DFT results

- SnGeTi2O8 [Pmmm]: MACE-MPA-0 (machine-learned potential) Hill-averaged shear modulus GH 101.5 GPa, polycrystalline Young's modulus (Hill) 259.2 GPa, ω_max(Γ) of the simulation cell 776.9 1/cm
- hexagonal RuIr [P-6m2], (11-20) facet, 6.8 Å film: PET-MAD-S 1.6 (machine-learned potential) surface energy σ 3.31 J/m^2
- monoclinic YSc5N6 [C2/m]: PET-MAD-S 1.6 (machine-learned potential) lowest zone-center optical phonon frequency (negative if imaginary) 172.0 1/cm
- orthorhombic ZrNbZn2 [Amm2], (010) facet, 9.5 Å film: PBE vacuum work function 3.54 eV
- tetragonal LiO4I [I41/a]: PBE+D3(BJ) lattice parameter a 4.876 Å, length of lattice vector c 12.46 Å, crystal density 4.435 g/cm³, average nearest-neighbor distance 1.855 Å, average spacing between adjacent layers 3.116 Å
- monoclinic Ge2SnN4 [Pm]: PBEsol (remark: doubtful) direction-averaged hole mass mh (harmonic mean) 2.940 mₑ
- rock-salt hafnium monocarbide, (001) facet, 14.0 Å film: PBE surface energy σ 1.73 J/m^2; vs measured: HfC (phase not stated): mean surface energy = 2.13 J/m² (1723 K, multiphase equilibrium)
- WMoO6 [Pm]: r2SCAN (remark: doubtful) direction-averaged hole mass mh (harmonic mean) 1.737 mₑ
- wurtzite beryllium telluride: PBEsol lattice parameter a 3.952 Å, length of lattice vector c 6.527 Å
- HfZr4C2N3 [Cm], B substituting for C (site 1 of 2), 1 in 6: PBEsol (remark: doubtful: the average over energy may be far from the value at the Fermi level itself, and can even change the other way) density of states within about 0.4 eV of the Fermi energy 0.255 states/eV per atom
- rhombohedral InGaSSe [R3m]: r²SCAN+D4 direction-averaged hole mass mh (harmonic mean) 0.308 mₑ
- chalcopyrite magnesium silicon arsenide: r2SCAN lattice parameter a 5.911 Å, length of lattice vector c 10.70 Å; vs measured: a = 5.908, c = 10.6 Å
- orthorhombic sodium selenate (Na2SeO4) [Fddd], neutral V(Se) defect, 28-atom cell: PBE average outward displacement of the defect's nearest neighbors -0.372 Å, largest displacement magnitude among host-lattice atoms 0.373 Å
- monoclinic W7Mo [C2/m], Zr(W) defect (site 3 of 4), 1 in 21: r2SCAN energy of substitution 0.04 eV
- tetragonal CoNiSi4 [P4/mmm], (101) facet, 12.3 Å film: PBE vacuum work function 4.99 eV
- CoCuSi2, (010)-oriented film, about 12 Å thick (on the ordered crystal's own axes), with Li for the outermost Cu: PBE average nearest-neighbor distance 2.340 Å, vertical distance between the top and bottom atoms 11.05 Å, substituent–host nearest-neighbor distance in the film 2.587 Å
- W3Se5S, 2D sheet: PBEsol formation energy from the elements -0.63 eV atom⁻¹
- PtIn2 [Fm-3m]: PBEsol average volume per atom 21.6 Å^3/atom; vs measured: volume = 21.48 Å³/atom (diffraction)
- face-centered cubic ruthenium metal, (111) facet, 8.7 Å film: RPBE vacuum work function 4.75 eV; vs measured: Ru (hcp, P63/mmc): work function = 4.52 eV (photoelectric)
- SnSi2Ge3 [I-4m2], (100) surface, 4.1 Å film, hydrogen-capped: LDA ionisation energy 4.58 eV
- GeSi5N8 [Pm], neutral N vacancy (site 2 of 8), 28-atom cell: PBE theoretical gap between the highest occupied and lowest unoccupied levels 0.105 eV
- tetragonal Cu10Hg2Sb4S13 [I-42m], Ca(Cu) defect (site 1 of 3), 1 in 10: PBEsol length of lattice vector c 11.01 Å, mean distance between the dopant and its 4 nearest neighbours 2.721 Å, per-atom volume change ΔV/V0 2.690 %
- perovskite barium tin oxide, La(Ba) defect, 1 in 8: PBE+D3(BJ) theoretical maximum gap around the Fermi energy 0.951 eV, theoretical gap between the highest occupied and lowest unoccupied levels 0.000 eV; vs measured: undoped BaSnO3 (perovskite, Pm-3m): band gap = 3.1 eV
- rhombohedral MgAl [R-3m], (10-10) facet, 6.2 Å film: LDA (remark: doubtful: it includes the strain energy of another functional's geometry) surface energy σ 0.95 J/m^2